DFT results

Formula  Space group  System  Functional  Remark  Result  observed
ZrPt6Al  P4/mmm  -  GGA-PBEsol  -  c33 351.6 GPa; c44 124.5 GPa; ν (Hill average) 0.323; polycrystalline longitudinal elastic wave velocity v_l 4.678 km/s; polycrystalline transverse sound velocity 2.391 km/s; Debye temperature from elastic constants 321.5 K  -
Hf₂Sn₃S₄Se₆  #156  +1.5% biaxial (0001) strain at constant perpendicular cell length  B3LYP  -  calculated band gap 1.69 eV  -
C₄H₄I₂ZnN₂  #74  pressurized to 3 GPa  optB88-vdW  -  directionally averaged hole effective mass (harmonic mean) 0.519 m_0  -
CO2  P42/mnm  -  DFT-LDA  doubtful: the pseudopotential, basis or grid may have caused an error  calculated band gap 7.13 eV  -
BiSbSe₂Te  #156  -  r2SCAN+rVV10  -  calculated smallest valence-to-conduction band gap at the same k-point 0.667 eV  BiSbSe2Te (tetradymite solid solution, R-3m): band gap = 0.3 eV (77 K, scanning tunneling spectroscopy)
CaRhIn  Pnma  -  HSE06 hybrid DFT  -  volume 21.9 Å³/atom  -
La2Cu4P3  I-4m2  -  vdW-DF3-opt2  -  average DOS within approximately ±0.2 eV of the Fermi level 0.526 states/eV per atom  -
W₂NiPt  #47  -  GGA-PBEsol  -  bulk modulus 304 GPa  -